Simulation summary

hexagonal dipalladium silicide (space group P6̄2m), -1% biaxial strain in the (11-20) plane by HSE06 → V/N 13.9 Å³/atom; vs measured: unstrained Pd2Si (P-62m): volume 13.94 Å³/atom (diffraction)
trigonal MgHg₂Zn₃Te₆ (space group P3m1), -3.6% biaxial strain in the (10-10) plane, other dimensions held by SevenNet-l3i5 (machine-learned potential) → total energy per atom referenced to zero strain 24.41 meV/atom, mean in-plane stress (negative in compression) -3.532 GPa
Mg3Cu3P4 (space group P-43m) by r²SCAN → a 5.612 Å, density 3.640 g/cc, ⟨dNN⟩ 2.406 Å
C8H26Al2N4 (space group P-1), +2% biaxial strain in the (001) plane by HSE06+D3 → computed bandgap 5.03 eV
trigonal HfVTi₃S₁₀ (space group P3m1) by LDA → spin polarization ratio near the Fermi energy 27.46 %, maximum site-projected spin moment 1.022 μB
trigonal Sb₄TeSe₃Cl₄ (space group P3m1), -2.4% biaxial strain in the (0001) plane, other dimensions held by HSE06+D3 → computed lowest direct bandgap 1.627 eV, total energy per atom referenced to zero strain 6.402 meV/atom, mean in-plane stress (negative in compression) -1.445 GPa
tetragonal Fe₄CoMn₃ (space group P4/mmm) by PBEsol+DMFT → largest lasting magnetic moment of any d shell in the paramagnetic regime 0.839 μB, largest equal-time local magnetic moment of any d shell 2.172 μB, m*/m_band 1.936
chalcopyrite CuGaS2 (space group I-42d), -2% uniaxial strain along [110] by SCAN0 → computed bandgap 3.13 eV; vs measured: unstrained CuGaS2 (I-42d): band gap 2.5 eV (10 K, free-exciton photoluminescence)
BaSb4O6 (space group P4/mmm) by WC → DOS within ~0.4 eV of EF 0.144 states/eV per atom
rhombohedral CsVCl₆ (space group R3̄m) by HISS → V/N 31.3 Å³/atom
monoclinic SnBiTe₃ (space group P2₁/m) by PET-MAD-S 1.6 (machine-learned potential) → formation energy -0.23 eV/atom
rhombohedral tristrontium aluminate (space group R3̄c) by PBEsol → V/N 15.0 Å³/atom
FeIr3 (space group Pm-3m), -0.8% uniaxial strain along [001] by PBEsol+SOC → computed bandgap 0.00 eV
monoclinic ordered Y₂Ga₀.₅Al₀.₅N₃ (space group C2/m), on the lattice of Y4GaScN6 by HSE06 → computed bandgap 1.93 eV
monoclinic C₂Br₃N (space group P2₁/c), at 1.5 GPa by GW (G0W0 from r²SCAN) → computed lowest direct bandgap 5.897 eV
Mn2V2Cr3Ru (space group Pmmm) by PBEsol (remark: doubtful) → formation energy -0.06 eV/atom
Ba2ScTaO6 (space group P4/mmm), -1.5% uniaxial strain along [001] by PBEsol → frequency of the lowest Γ-point optical mode (negative values denote imaginary frequencies) -80.33 cm-1
Ta2MnPt9 (space group P4/mmm) by SevenNet-l3i5 (machine-learned potential) → c44 58.94 GPa, Hill-averaged Poisson ratio 0.381, speed of sound (longitudinal, polycrystalline) 4.034 km s⁻¹, vt (polycrystal) 1.770 km s⁻¹, θD from elastic constants 236.4 K
tetragonal WPd₇ (space group I4/mmm), at 4.5 GPa by EAM (force field) → V/N 14.9 Å³/atom
triclinic Zr₃Ti₃N (space group P1), at 3 GPa by PBEsol → computed bandgap 0.00 eV
orthorhombic CoNiInSb (space group Pmma) by HSE06 (remark: doubtful: the cells may be in different spin or electronic states, so their differences needn't come from the stated change) → DOS within ~0.2 eV of EF 0.319 states/eV per atom, spin polarization ratio near the Fermi energy 8.37 %, maximum site-projected spin moment 1.641 μB
triclinic Y₂Ag₂MgGa₂ (space group P1), P1 order by r²SCAN+D3(BJ)-ATM (remark: doubtful: it includes the strain energy of another functional's geometry) → relative energy vs. C2/m ordering 39.79 meV/atom
monoclinic Se₃Te₂ (space group Cc), +1.2% biaxial strain in the (001) plane by r²SCAN+D3(BJ) → hole conductivity effective mass (directional harmonic mean) 0.839 m_0
orthorhombic Ti₃GaN (space group Cmcm) by MACE-MPA-0 (machine-learned potential) → Hill shear modulus 84.92 GPa, Hill Young's modulus EH 213.2 GPa, Hill-averaged Poisson ratio 0.255, speed of sound (longitudinal, polycrystalline) 6.874 km s⁻¹, vt (polycrystal) 3.941 km s⁻¹, θD from elastic constants 543.3 K